Computed values

Q: What does r²SCAN+rVV10 give for CuZn4Te4Br [Cm, no. 8]?
A: The volume is 27.1 Å³/atom.

Q: What does r2SCAN meta-GGA give for KCaF3 [R-3c]?
A: The volume is 16.7 Å³/atom.

Q: What does r²SCAN+rVV10 give for CaHgCl4 [P-1, no. 2]?
A: The volume is 26.9 Å³/atom.

Q: What does r2SCAN meta-GGA give for LiB6C [Amm2, no. 38]?
A: The volume is 7.4 Å³/atom.

Task: estimate the r2SCAN meta-GGA result for LiNbWO6 [R3].
Answer: volume 11.7 Å³/atom
When LiNbWO6 (P-421m) is measured, the volume is 11.29 Å³/atom (diffraction).

Q: What does r²SCAN+rVV10 give for Li2Si3O7 [Cmc2_1, no. 36]?
A: The volume is 11.5 Å³/atom.
Experimentally, Li2Si3O7 (Pbcm) has a volume of 11.95 Å³/atom (298 K, diffraction).

Task: estimate the r2SCAN meta-GGA result for Tc4RuB2 [C2/c, no. 15].
Answer: volume 11.8 Å³/atom

Task: estimate the vdW-DF-cx result for CaGe3HCl5 [P3m1].
Answer: volume 25.5 Å³/atom

Q: What does r2SCAN meta-GGA give for Li2IrSi3 [P6_3/mmc, no. 194]?
A: The volume is 14.1 Å³/atom.

Task: estimate the r²SCAN+rVV10 result for Na4InBr5 [I4/mmm, no. 139].
Answer: volume 28.2 Å³/atom

Task: estimate the r²SCAN+D4 result for AlSiCN [P3m1, no. 156].
Answer: volume 10.3 Å³/atom

Task: estimate the r²SCAN+rVV10 result for BaAlPbH [P3m1, no. 156].
Answer: volume 24.8 Å³/atom